Within MACE-MPA-0+D3(BJ) (machine-learned potential), ordered Ga0.5Al0.5BP2 in Amm2, orthorhombic is found to have a volume of 15.1 Å³/atom.

La2Zn2AsSbO2 in P4mm, tetragonal (under biaxial strain of +0.8% in the (001) plane) was studied in GAM (remark: without LO-TO splitting), where its top optical phonon equals 365 cm-1.

Within optB88-vdW, ordered Cd0.5Hg0.5Se0.25S0.5Te0.25 in Pm, monoclinic is found to have a volume of 30.2 Å³/atom.

Within DD-r2SCANH, LiO2Cl in C2/c is found to have a calculated band gap of 5.99 eV.

Within r2SCAN+D3(BJ)-ATM, SrTaF7 in P21/m, monoclinic is found to have a calculated band gap of 6.31 eV.

Within PBEsol, WNi3 in P63/mmc, hexagonal is found to have a transverse speed of sound in a polycrystal of 2.863 km/s and an elastic Debye temperature of 422.7 K.

InGa2AlN2As2 in Pm was studied in PBEsol, where its lowest optical phonon at the zone centre (negative if imaginary) equals 47.09 cm⁻¹.

Within PBEsol, ordered Al0.25Sc0.25In0.5N in C2/m, monoclinic is found to have a lowest optical phonon at the zone centre (negative if imaginary) of 129.0 cm⁻¹, a mean electronic relative permittivity of 8.517, a mean lattice thermal conductivity at 300 K of 7.163 W/(m K), a mean lattice thermal conductivity at 300 K with a single isotope of each element of 7.167 W/(m K) and a long-wavelength refractive index (mean over directions) of 2.918.

WZr3Si3Ge in Pm, monoclinic (in the WTi3Si3Ge lattice) was studied in PBEsol, where its density of states within about 0.2 eV of the Fermi level equals 0.543 states/eV per atom.

Within r2SCAN, NiAu2In4 in R-3m, rhombohedral is found to have a density of 10.10 g/cm³, a mean distance to the nearest neighbour of 2.664 Å, a lattice constant a of 4.281 Å, a lattice constant c of 28.34 Å and a mean distance from the Ni site to its 8 nearest neighbours of 2.665 Å.

Within PET-OMat-S (machine-learned potential), Sc2TiPtN in P4/mmm, tetragonal is found to have a lowest optical phonon at the zone centre (negative if imaginary) of 61.52 cm⁻¹.

KNa2Au3SbAs in R3m, rhombohedral was studied in MS2, where its calculated band gap equals 0.15 eV.

LiRuF6 in P312, trigonal was studied in PBEsol+DMFT, where its largest lasting moment of a d shell in the paramagnet equals 2.603 μB and its largest instantaneous moment of a d shell equals 2.833 μB.

MgAgZn in Imma, orthorhombic was studied in LDA, where its volume equals 16.5 Å³/atom.

Within SevenNet-l3i5 (machine-learned potential), IrNiCuAl3 in P4mm, tetragonal is found to have a volume of 13.2 Å³/atom.

Within r2SCAN, L12 MnNi3 in Pm-3m, cubic (under biaxial strain of -1.6% in the (001) plane) (remark: without LO-TO splitting) is found to have a top optical phonon of 311 cm-1.

ZrAu2In in Pmmm, orthorhombic (in the ZrIr2In lattice) was studied in HSE06, where its calculated band gap equals 0.00 eV.

Within PBEsol, Be5Ti in P6/mmm is found to have a resistivity times mean free path, ρλ (in the basal plane) of 15.81 10⁻¹⁶ Ω m², a resistivity times mean free path, ρλ (along c) of 21.63 10⁻¹⁶ Ω m², a Poisson's ratio (Hill average) of 0.110, a longitudinal speed of sound in a polycrystal of 10.62 km/s, a transverse speed of sound in a polycrystal of 7.030 km/s and an elastic Debye temperature of 1090 K.

Zr2PbGeS6Se2 in Cm (at 6 GPa) was studied in rVV10, where its calculated band gap equals 0.49 eV.

Within HSE06, Ni2Si3 in P63/mmc, hexagonal is found to have a density of states within about 0.2 eV of the Fermi level of 0.218 states/eV per atom.

Within HSE06, CaRhAl5 in P4/mmm, tetragonal is found to have an elastic constant C33 of 158.6 GPa, an elastic constant C44 of 77.59 GPa, a Poisson's ratio (Hill average) of 0.193, a longitudinal speed of sound in a polycrystal of 6.933 km/s, a transverse speed of sound in a polycrystal of 4.276 km/s and an elastic Debye temperature of 534.8 K.

Ta4Nb2C5N in Cm, monoclinic was studied in r2SCAN, where its density equals 11.94 g/cm³, its mean distance to the nearest neighbour equals 2.240 Å, its lattice constant a equals 6.063 Å, its lattice constant b equals 5.727 Å, its lattice constant c equals 8.024 Å and its β of the conventional cell equals 100.9 °.

RhCu in Amm2, orthorhombic was studied in SevenNet-l3i5 (machine-learned potential) (remark: without LO-TO splitting), where its top optical phonon equals 239 cm-1.

NiHfN2 in I41/amd was studied in PBEsol (remark: not the ground state; doubtful; without LO-TO splitting), where its top optical phonon equals 616 cm-1.

Mg2Nb2S7 in C2/m was studied in PET-OMat-S (machine-learned potential), where its volume equals 25.2 Å³/atom.

NbV2Si in Ama2, orthorhombic was studied in PET-OMat-S (machine-learned potential), where its energy of formation equals -0.36 eV/atom.

Within PET-OMat-S (machine-learned potential), Sr8N4Se in F-43m, cubic is found to have a bulk modulus of 23 GPa.

MgSe in F-43m (on the lattice of MgPo) was studied in SOGGA11, where its static permittivity equals 11.8.

Within PBEsol, In4HfO8 in C2/m, monoclinic is found to have a volume of 14.7 Å³/atom.

GaAl2BSb4 in R3m, rhombohedral was studied in PET-OMat-S (machine-learned potential), where its bulk modulus equals 54 GPa.

Within r2SCAN, YAg2Si2 in I4/mmm, tetragonal is found to have a resistivity times mean free path, ρλ (along c) of 21.07 10⁻¹⁶ Ω m².

t-hafnium oxide was studied in PBEsol, where its shear modulus (Hill average) equals 77.95 GPa, its Young's modulus (Hill average) equals 207.8 GPa, its elastic constant C11 equals 402.3 GPa, its elastic constant C12 equals 244.9 GPa and its elastic constant C13 equals 70.80 GPa. Experiment gives HfO2 (P21/c) a shear modulus of 109.2 GPa (powder, sonic resonance at room temperature). Experiment gives HfO2 (monoclinic, P21/c) a Young's modulus of 240 GPa (298 K).